When a 2D form of ordered PtSe$_{1.5}$Te$_{0.5}$ is calculated with DFT (PBEsol) (remark: doubtful), the CBM depth below vacuum is 4.93 eV. When the (110) surface plane of tetragonal MnFeAl$_2$ (P4/mmm) (d$_{slab}$ = 8.1 Å) is calculated with DFT-LDA, the magnetic moment per atom is 0.85 Bohr magnetons per atom. We ran rev-vdW-DF2 on a (11-20) film of ZrB2 (about 8 Å thick, with Ti for the outermost Zr) and found that its work function Φ is 4.81 eV. As measured, AlN (P63mc) has a band gap of 6.2 eV (wurtzite, 300 K, direct). When wurtzite aluminum nitride is calculated with DFT (PBE), the calculated E$_g$ is 4.17 eV. When the (100) surface plane of orthorhombic ordered AgCl$_{0.6}$Br$_{0.4}$ (Immm) (d$_{slab}$ = 3.9 Å) is calculated with DFT (PBEsol), the ionization potential is 6.27 eV. When ZrO2 (P21/c) is measured, the band gap is 5.5 eV. When antipolar orthorhombic zirconia is calculated with PBE0@PBE, the calculated E$_g$ is 6.27 eV. When a 2D form of bulk Janus 3R-MoSSe (3-layer stack) is calculated with DFT-LDA, the calculated E$_g$ (direct) is 0.641 eV. We ran DFT (PBE) on the (111) surface plane of Cu3Au-type PtNi$_3$ (d$_{slab}$ = 8.4 Å) and found that its mean nearest-neighbour (NN) spacing is 2.543 Å, its film thickness measured between the outermost atomic centers is 6.345 Å and its min. internuclear distance is 2.526 Å. We ran DFT (PBE) on monoclinic Pd$_4$AuAgSn$_4$ (Pm) and found that its mean density of states in a window of roughly ±0.4 eV centred on E$_F$ is 0.337 states/eV per atom. We ran r²SCAN+D3(BJ) on monoclinic ordered Hf$_{0.5}$Ti$_{0.5}$SnS$_{2.5}$Se$_{1.5}$ (Pm) and found that its Ti–neighbour distance averaged over the 6 closest atoms is 2.527 Å and its Hf–neighbour distance averaged over the 6 closest atoms is 2.569 Å. We ran DFT (PBE) on a (100) thin film of ordered Ga$_{0.4}$Al$_{0.6}$As (approximately 8 Å thick, {110} in cubic notation) and found that its CBM depth below vacuum is 4.04 eV. We ran revTPSS on BaSrHgBi2 (Ima2) (remark: doubtful: it includes the strain energy of another functional's geometry) and found that its formation energy is -0.73 eV atom⁻¹.